Calculated properties

Calculations on As4MoNb [C2/m] with PET-OMat-S (machine-learned potential) yield an E_form of -0.17 eV/atom.
Calculations on wurtzite aluminum phosphide with HSE06@PBE yield a calculated largest spacing between adjacent energy levels near the Fermi level of 2.802 eV and a calculated occupied-unoccupied gap of 2.802 eV. Measurements on AlP (F-43m) find a band gap of 2.45 eV (300 K, indirect absorption edge).
With DFT-r2SCAN, we obtain for a (110)-oriented rock salt hafnium carbide surface (slab thickness = 13.0 Å) a density of states within about 0.2 eV of the Fermi energy of 0.262 states/eV per atom.
With DFT-PBE, we obtain for O-site Cl (ClO) (site 4 of 4) in Mg4O7Zn3 [C2/m] (1 out of 21) a lattice parameter a of 9.864 Å, a lattice parameter b of 4.314 Å, a lattice parameter c of 6.872 Å, a mean dopant-site bond length (CN = 6) of 2.429 Å and a change in average atomic volume of 5.169 %.
With rSCAN, we obtain for P-site Si (SiP) (next to 4 Ga) in AlGa5P6 [C222] (1 out of 12) (remark: doubtful: it includes the strain energy of another functional's geometry) a substitution energy of 2.08 eV.
With DFT-PBEsol, we obtain for a neutral missing Al atom (VAl) (site 2 of 2) in AlGa2Sb3 [Pm] (24-atom cell, chemical potentials of the pure elements) (remark: doubtful) an E_form of 1.98 eV.
With SevenNet-0 (machine-learned potential), we obtain for GeN2OSi [Cc] a mixing energy relative to Ge2N2O and Si2N2O in the Cmc21 structure of 0.723 meV per atom.
With DFT-r2SCAN, we obtain for Bi2SSb2SeTe4 [Cm] an electron band mass of 0.16 m0.
Calculations on TaNbTe8 [P422] with PET-MAD-S 1.6 (machine-learned potential) yield a second-order elastic constant C44 of 10.96 GPa, a ν_H of 0.227, a v_L (polycrystal) of 2.766 km s⁻¹, a S-wave velocity of the polycrystalline material of 1.644 km s⁻¹ and a Debye temperature from elastic wave velocities of 173.7 K.
Calculations on a (010)-oriented AgSe surface [C2/c] (slab thickness = 8.2 Å) with DFT (LDA) yield a ⟨d_NN⟩ of 2.598 Å, a separation of the film's two opposite outermost atomic planes of 5.704 Å and a shortest interatomic distance of 2.581 Å.
With DFT (LDA), we obtain for ordered In1.5Al0.5O3 [R3] a lattice parameter a of 5.294 Å and a lattice parameter c of 13.93 Å.
With HSE06@PBE, we obtain for ordered Sn0.5Si0.5O2 [C222_1] a calculated lowest direct band-gap energy E_dir of 4.934 eV.
With DFT (LDA), we obtain for ordered Mg0.25Zn0.75O [P-43m] a calculated E_g of 1.21 eV. In experiments on Mg0.25Zn0.75O (alloy, wurtzite, P63mc), the band gap is 3.8 eV (film, 300 K, optical absorption).
With DFT-PBEsol, we obtain for ThSi2 (thorium disilicide) [I4_1/amd] a density of states within about 0.4 eV of the Fermi energy of 0.681 states/eV per atom.
With PET-MAD-S 1.6 (machine-learned potential), we obtain for GeN8Si3Sn2 [Pm] a G_VRH of 75.44 GPa, an isotropic Young's modulus in the Voigt–Reuss–Hill (VRH) scheme of 194.1 GPa, a highest Γ-point phonon frequency of the simulation cell of 1015 1/cm, a mixing energy relative to SnGe2N4 and SnSi2N4 in the Pm structure of -12.64 meV per atom, a ν_H of 0.286 and a Vickers hardness (empirical model) of 11.39 GPa.
Calculations on a (110) slab of CsCl (cesium chloride) (thickness ~8 Å, Tl replacing the outermost Cs atoms) with DFT (LDA) yield an electron affinity of 4.15 eV.